{"compound": "NaOsO3", "space_group": "R-3c", "method": "HSE06 hybrid DFT", "ΔEf [eV per atom]": -1.25}
{"compound": "In6NP4As", "space_group": "P3m1", "system": "at 1 GPa", "method": "r2SCAN50", "theoretical smallest valence-to-conduction band gap at the same k-point [eV]": 1.982}
{"compound": "YTaN2O", "space_group": "Pmc21", "lab value": "YTaN2O (alloy, Pnma): band gap 2.1 eV (diffuse reflectance)", "method": "rSCAN", "theoretical smallest valence-to-conduction band gap at the same k-point [eV]": 2.377}
{"compound": "ordered Ga0.75Al0.25As0.5Sb0.5", "space_group": "P3m1", "system": "-3% biaxial strain in the (11-20) plane", "method": "optPBE-vdW", "theoretical band gap Eg [eV]": 0.00}
{"compound": "ordered Rb0.5K1.5NaAs", "space_group": "P3m1", "system": "-3% uniaxial strain along [11-20]", "method": "GGA-PBEsol", "lowest zone-center optical phonon frequency (negative if imaginary) [cm⁻¹]": 49.44}
{"compound": "CeCuOS", "space_group": "P4/nmm", "method": "BEEF-vdW", "magnetic moment per atom [μB/atom]": 0.25}
{"compound": "Li2AgAuTiS4", "space_group": "I222", "method": "GGA-PBEsol", "remark": "doubtful: the cell and its end members may not have kept one structure", "mixing energy relative to Li2Ag2TiS4 and Li2Au2TiS4 in the I-42m structure [meV/atom]": -0.349}
{"compound": "HfRePtSe6", "space_group": "P3m1", "system": "on the lattice of HfZrPtSe6", "method": "DFT-LDA", "magnetic moment per atom [μB/atom]": 0.07}
{"compound": "NiCuZnAl", "space_group": "P4mm", "method": "PET-OMat-S (machine-learned potential)", "volume per atom [Å^3/atom]": 12.5}
{"compound": "CaPd2", "space_group": "Imma", "method": "r2SCAN meta-GGA", "ΔEf [eV per atom]": -0.54}
{"compound": "BaSr2Lu4O9", "space_group": "R3", "method": "MACE-MPA-0 (machine-learned potential)", "elastic modulus C44 [GPa]": 46.25, "highest zone-center phonon frequency of the computed cell [cm⁻¹]": 670.2, "mixing energy relative to Ba3Lu4O9 and Sr3Lu4O9 in the R3 structure [meV/atom]": -12.09, "Poisson's ratio νH in the Hill approximation": 0.282, "polycrystalline P-wave velocity [km/s]": 5.057, "transverse sound velocity vt of the polycrystalline aggregate [km/s]": 2.789}
{"compound": "Li2GeMoN4", "space_group": "I-4", "system": "+2% biaxial strain in the (001) plane, other dimensions held", "method": "DD-RSH-CAM", "theoretical smallest valence-to-conduction band gap at the same k-point [eV]": 3.504}